| crystal | space group | system | method | remark | resistivity from phonons at 300 K (in the basal plane) [μΩ cm] | resistivity from phonons at 300 K (along c) [μΩ cm] | electron-phonon coupling constant λ | electrons' mean free path at 300 K [nm] | measured |
|---|---|---|---|---|---|---|---|---|---|
| AlB2-type NbB₂ | - | - | r²SCAN | - | 9.966 | 9.840 | 0.801 | 6.671 | resistivity = 32 μΩ cm (300 K), resistivity = 32 μΩ cm (AlB2 type, 298 K), electron–phonon coupling constant = 0.36 (polycrystal, by McMillan's formula, McMillan formula from calorimetric Tc and Debye temperature) |
| Ti2Se | P4/nmm | - | r²SCAN | - | 33.20 | 463.5 | 0.298 | 6.106 | - |
| YPdSi₂ | R3̄m, no. 166 | fixed YPdGe₂ cell | r²SCAN | - | 30.09 | 34.59 | 0.661 | 5.965 | - |
| ZnTi | P4/nmm, no. 129 | - | PBEsol | - | 26.20 | 48.39 | 0.588 | 5.018 | - |
| NiRh₂Ga₃ | P4/mmm, no. 123 | - | r²SCAN | - | 22.36 | 29.64 | 0.529 | 8.529 | - |
| Sr₂Y | R3̄m, no. 166 | - | PBEsol | doubtful | 139.7 | 142.7 | 0.539 | 1.710 | - |
| BaCaZn | P4/mmm | - | r²SCAN | - | 27.81 | 48.09 | 0.359 | 6.622 | - |
| NiCu₂Zn | P4/mmm, no. 123 | - | r²SCAN | - | 3.241 | 7.291 | 0.116 | 29.58 | - |
| Zr2Se | P4/nmm | - | r²SCAN | - | 58.81 | 212.9 | 0.675 | 4.706 | - |
| ZrPd₂P₂ | P3̄m1, no. 164 | - | r²SCAN | - | 25.41 | 21.43 | 0.638 | 4.047 | - |
| Ba₂SrIn₂ | P3̄m1, no. 164 | - | r²SCAN | doubtful | 103.9 | 132.1 | 0.324 | 5.234 | - |
| HfTiNS | P6₃mc, no. 186 | - | r²SCAN | - | 22.92 | 44.27 | 0.526 | 4.753 | - |
| SrCaRhGa | R3m, no. 160 | - | r²SCAN | - | 21.69 | 42.25 | 0.383 | 7.230 | - |
| CaCuGaAl₂ | I4mm, no. 107 | - | r²SCAN | - | 9.042 | 9.323 | 0.289 | 14.77 | - |
| V₂ZnN | P6₃/mmc, no. 194 | fixed Ti₂ZnN cell | PBEsol | - | 35.69 | 38.29 | 0.377 | 4.043 | - |
| Ta₃Cu₂Al₃ | P3m1, no. 156 | - | r²SCAN | doubtful | 87.48 | 113.2 | 0.649 | 7.553 | - |
| Ti₆BSi₂ | P6̄2m, no. 189 | - | r²SCAN | - | 63.76 | 12.73 | 0.201 | 6.670 | - |
| Sc₃WRu₄ | P4/mmm, no. 123 | - | PBEsol | - | 7.215 | 37.31 | 0.369 | 19.21 | - |
| Ti₅WGa₂ | I4/mmm, no. 139 | - | r²SCAN | doubtful | 70.36 | 155.0 | 0.764 | 1.498 | - |
| Si₃C | P3m1, no. 156 | - | PBEsol | - | 34.50 | 67.03 | 0.605 | 5.275 | - |
| Ru₂CuNi | P4mm, no. 99 | - | r²SCAN | - | 15.46 | 21.63 | 0.535 | 4.078 | - |
| Cu3Al | R-3m | - | r²SCAN | - | 5.045 | 4.151 | 0.213 | 22.57 | - |
| Ta2NbIr | P42/mmc | - | r²SCAN | - | 20.21 | 18.93 | 0.264 | 9.195 | - |
| Mg₃Y₃AgSi₂ | P6̄2m, no. 189 | - | PBEsol | doubtful | 111.3 | 25.84 | 0.156 | 10.85 | - |